We ran PBEsol on SnSeTe in C2/m, No. 12 and found that its V/N is 27.4 A^3/atom.

We ran r2SCAN on CuZnAs in P-3m1, No. 164 and found that its V/N is 16.9 A^3/atom.

When NaMg2AlSe4 in I-42m, No. 121 is calculated with WC, the V/N is 26.6 A^3/atom.

When TiNbAl3Pt3 in Pmm2, No. 25 is calculated with HSE06, the V/N is 15.4 A^3/atom.

When Heusler FeCo2In is calculated with r2SCAN, the V/N is 13.1 A^3/atom. When it is measured, the volume is 11.67 Å³/atom (diffraction).

When Ba2MnO4 in I4/mmm, No. 139 is calculated with r2SCAN+rVV10 (remark: not the ground state), the V/N is 14.4 A^3/atom.

When In2PAs in Cm is calculated with PBEsol, the V/N is 26.7 A^3/atom.

We ran r2SCAN on CsBr2 in I4/mmm, No. 139 and found that its V/N is 45.2 A^3/atom.